Within PBEsol, Cs$_2$SnBr$_3$I$_3$ (space group R3m) (+1% (11$\bar{2}$0) biaxial strain) is found to have an atomic volume of 40.2 Å³/atom. WMo (space group Cmme) (+2% biaxial strain in the (010) plane) was studied in EAM (force field) (remark: without LO-TO splitting), where its top zone-centre optical mode equals 254 cm-1. Within LDA, Sn$_5$C$_4$Ge (space group P3m1) is found to have an atomic volume of 17.6 Å³/atom. Cu$_2$Te (space group C2/c) was studied in RPBE, where its atomic volume equals 26.1 Å³/atom. KAs$_4$O$_6$I (space group P6/mmm) was studied in HSEsol, where its theoretical E$_{gap}$ equals 3.54 eV. Within PBEsol, TiBi$_2$AlO$_6$ (space group R$\bar{3}$) (+2.4% (0001) biaxial strain) is found to have an electronic DOS in a window of about ±0.2 eV centered on the Fermi energy of 0.263 states/eV per atom, an elastic strain energy of 13.66 meV per atom and a mean in-plane stress σ$_∥$ (positive = tensile) of 7.912 GPa. Within GFN1-xTB (tight binding), ZrTi$_3$O$_8$ (space group C2/m) (-2% (001) biaxial strain) is found to have an atomic volume of 9.6 Å³/atom. Within PET-MAD-S 1.6 (machine-learned potential), Zn$_4$SnSeTe$_4$ (space group P4mm) is found to have an atomic volume of 27.6 Å³/atom. Within PBE, HgSnSeTe (space group Ima2) is found to have a longest Se–X distance (X = first-shell neighbor) of 3.020 Å. Sr$_2$HfPbO$_6$ (space group Fm$\bar{3}$m) was studied in revTPSS, where its hole eff. mass (directional harmonic avg.) equals 1.218 mₑ. Au$_4$Co$_5$Sn$_3$ (space group P3m1) was studied in SevenNet-l3i5 (machine-learned potential), where its E$_{form}$ equals 0.19 eV atom⁻¹. FeCoNi (space group Imm2) (+1% axial strain in the [100] direction) was studied in PBEsol, where its electronic DOS in a window of about ±0.2 eV centered on the Fermi energy equals 1.151 states/eV per atom, its avg. Fermi velocity v$_F$ equals 2.410 10⁵ m/s, its spin polarization near the Fermi level equals -69.73 %, its maximum site-projected spin moment equals 2.507 μ_B, its elastic strain energy equals 0.682 meV per atom and its longitudinal stress in uniaxial tension (+) or compression (−) equals 2.218 GPa. Within PBE, MgSc$_2$Se$_4$ spinel is found to have an atomic volume of 25.3 Å³/atom. Within PBEsol, NiCu$_3$ (space group R$\bar{3}$m) (+2% (0001) biaxial strain) is found to have a unit cell dimension a of 2.545 Å, a c of 24.22 Å, a volumetric mass density of 9.140 g/cm³, a nearest-neighbor distance averaged over all atoms of 2.486 Å, a shortest Ni–neighbor distance in the first coordination shell of 2.476 Å and a longest Ni–X distance (X = first-shell neighbor) of 2.545 Å. Within LDA, Cd2GaTaP4 (space group Pmm2) is found to have an E$_{form}$ of -0.06 eV atom⁻¹. Within PBE, Cu$_2$BaGeO$_4$ (space group P$\bar{3}$m1) is found to have an E$_{form}$ of -1.00 eV atom⁻¹. Within rev-vdW-DF2, Mo$_2$SeTe$_3$ (space group P3m1) (-2% axial strain in the [0001] direction) is found to have an elastic strain energy of 1.751 meV per atom and a longitudinal stress in uniaxial tension (+) or compression (−) of -1.121 GPa. Within PBEsol, PbZnSSe (space group Pmm2) is found to have an E$_{form}$ of -0.41 eV atom⁻¹. Within PET-MAD-S 1.6 (machine-learned potential), W$_2$MoGeSi$_5$ (space group Cm) is found to have an atomic volume of 13.6 Å³/atom. Within PBE, cubic perovskite YAlO3 (space group Pm-3m) (remark: without LO-TO splitting) is found to have a top zone-centre optical mode of 753 cm-1. Within PBE+D3(BJ), Cd$_2$Zn$_2$S$_3$Te (space group P3m1) is found to have a theoretical E$_{gap}$ of 0.00 eV. Within PBE, Al4As3PO16 (space group I-4) is found to have an effective mass of electrons of 0.66 mₑ. V$_3$PdCu$_3$In (space group P4mm) was studied in PBEsol, where its volumetric mass density equals 8.634 g/cm³, its nearest-neighbor distance averaged over all atoms equals 2.588 Å, its unit cell dimension a equals 3.847 Å, its c equals 7.340 Å and its mean In-site bond distance (CN = 12) equals 2.720 Å. Within r²SCAN, brannerite-type ZnV$_2$O$_6$ is found to have a unit cell dimension a of 9.259 Å, a b lattice parameter of 3.496 Å, a c of 6.574 Å, a volumetric mass density of 4.431 g/cm³, a nearest-neighbor distance averaged over all atoms of 1.746 Å and a lattice parameter β (conventional cell) of 112.0 degrees. In the lab, it shows a = 9.265, b = 3.524, c = 6.589 Å (monoclinic ambient phase, 300 K, powder XRD, on the paper's own axes). In the lab, ZnV2O6 (C2) shows a density of 4350 kg/m³. GeSi$_3$O$_8$ (space group C2) (+2% (001) biaxial strain) was studied in r²SCAN, where its longest Ge–X distance (X = first-shell neighbor) equals 1.739 Å. Within PBEsol, HfVMo$_2$N$_4$ (space group Pmm2) is found to have an electronic DOS in a window of about ±0.2 eV centered on the Fermi energy of 0.318 states/eV per atom. Ni3Ga2Sn2 (space group Cm) was studied in PBE, where its atomic volume equals 16.5 Å³/atom. A two-dimensional crystal of InGe$_2$SbS$_5$ (isotropic in-plane strain of +1.2%) was studied in LDA, where its theoretical lowest direct bandgap equals 0.826 eV. Within PBEsol, InAlO$_3$ (space group R$\bar{3}$c) is found to have an effective mass of electrons of 0.28 mₑ. Within HSE06, a two-dimensional crystal of InSe (isotropic in-plane strain of +4.8%) is found to have an E$_{vac}$ − E$_{VBM}$ of 6.23 eV. NbAl (space group Cmmm) was studied in PBEsol, where its atomic volume equals 16.4 Å³/atom. Within PET-OMat-S (machine-learned potential), β-FeB (space group Pnma) (+1% biaxial strain in the (001) plane) is found to have an atomic volume of 8.1 Å³/atom. Measurements on unstrained FeB (Pnma) find a volume of 8.23 Å³/atom (300 K, diffraction).